{"formula": "GaKPo2", "sg": "I4/mcm, #140", "xc": "r2SCAN", "cell volume per atom [A^3/atom]": 35.1}
{"formula": "InPdTb", "sg": "P-62m, #189", "xc": "PBEsol", "cell volume per atom [A^3/atom]": 21.2}
{"formula": "Al2SbP", "sg": "P-4m2", "xc": "PBEsol+D3(BJ)", "cell volume per atom [A^3/atom]": 23.8}
{"formula": "AlGaBAs3", "sg": "Imm2, #44", "xc": "r²SCAN+D3(BJ)", "cell volume per atom [A^3/atom]": 19.4}
{"formula": "Ga5AlHf2", "sg": "Cmmm, #65", "xc": "BEEF-vdW", "cell volume per atom [A^3/atom]": 17.3}
{"formula": "inverse Heusler Mn2CoSi", "sg": "F-43m", "xc": "r2SCAN", "remark": "doubtful", "cell volume per atom [A^3/atom]": 11.2}
{"formula": "Ca2BiSbO7", "sg": "Imma", "xc": "r2SCAN", "cell volume per atom [A^3/atom]": 13.5}
{"formula": "Ag2Te3", "sg": "Immm, #71", "xc": "PET-MAD-S 1.6 (machine-learned potential)", "cell volume per atom [A^3/atom]": 28.9}
{"formula": "AlGaAgCuTe4", "sg": "C2, #5", "xc": "PET-OMAD-S (machine-learned potential)", "cell volume per atom [A^3/atom]": 28.5}
{"formula": "KZrTe2", "sg": "R3m", "xc": "PBEsol", "cell volume per atom [A^3/atom]": 30.1}
{"formula": "SnAuBa", "sg": "Cmcm, #63", "xc": "PBEsol", "cell volume per atom [A^3/atom]": 30.8}
{"formula": "Nb5Te4", "sg": "I4/m, #87", "experiment": "volume 21.63 Å³/atom (diffraction)", "xc": "HSE06", "cell volume per atom [A^3/atom]": 21.6}
{"formula": "In2Zn4Zr3", "sg": "C2/m, #12", "xc": "r²SCAN+D3(BJ)-ATM", "cell volume per atom [A^3/atom]": 18.4}
{"formula": "Cu4Pt", "sg": "I4/mmm, #139", "xc": "r2SCAN", "cell volume per atom [A^3/atom]": 12.3}
{"formula": "Nb3TaC3", "sg": "Cmcm", "xc": "HSE06", "cell volume per atom [A^3/atom]": 12.3}
{"formula": "Al5Mo", "sg": "R32, #155", "experiment": "Al5Mo (R-3c): volume 15.47 Å³/atom (diffraction)", "xc": "PET-OMat-S (machine-learned potential)", "cell volume per atom [A^3/atom]": 15.4}
{"formula": "TaSe2H", "sg": "Cm, #8", "xc": "rVV10", "cell volume per atom [A^3/atom]": 17.5}
{"formula": "Ba2Au6SiGe", "sg": "P4mm", "xc": "r2SCAN", "cell volume per atom [A^3/atom]": 23.2}
{"formula": "Ti6Si2CF6", "sg": "P-31m", "xc": "rev-vdW-DF2", "cell volume per atom [A^3/atom]": 14.3}
{"formula": "Cr2ScYO8", "sg": "I-4m2, #119", "xc": "PET-OMat-S (machine-learned potential)", "cell volume per atom [A^3/atom]": 12.8}
{"formula": "Al2MoNb", "sg": "P4mm, #99", "xc": "LDA", "cell volume per atom [A^3/atom]": 15.8}
{"formula": "NbK2Cl6", "sg": "P-3m1, #164", "xc": "PBEsol", "cell volume per atom [A^3/atom]": 25.8}
{"formula": "rock-salt AlAs", "sg": "Fm-3m", "experiment": "AlAs (F-43m): volume 22.67 Å³/atom (diffraction)", "xc": "PBEsol", "cell volume per atom [A^3/atom]": 18.1}
{"formula": "PbCuLuSe3", "sg": "Cmcm, #63", "xc": "PET-OMat-S (machine-learned potential)", "cell volume per atom [A^3/atom]": 23.8}